Calculated properties

Lu2Si2O7 (space group C2/m) by Boltzmann equation in the hybrid HSE06 => coherence (tunnelling) conductivity normalised to total κ_L at 300 K (HSE06 + BTE) 2.12 %, max-to-min anisotropy ratio of the phonon thermal conductivity at 300 K from HSE06 BTE calculations 1.51, smallest eigenvalue of the HSE06 κ_l tensor at 300 K 7.80 W/mK, avg. phonon linewidth/frequency (300 K, BTE, HSE06) 1.56 %, average lattice thermal conductivity at 300 K from the Boltzmann transport equation (HSE06) 9.88 W/mK [experiment: thermal conductivity 4.4 W/(m K) (295 K)]
Mg2GeO4 (space group I-42d) by r2SCAN, Reuss's bound at 300 K => r2SCAN-calculated K_Reuss at 300 K 100.8 GPa [experiment: Mg2GeO4 (phase not stated): bulk modulus 179 GPa]
Mg3Ga2P4 (space group Pbam) by r2SCAN => crystal density 3.05 g/cm³, atomization energy per atom 3.20 eV/atom
(310)-oriented CoSb3 surface (space group Im-3), treated as non-magnetic by r2SCAN (remark: may be polar) => E_surf 1.00 J m⁻²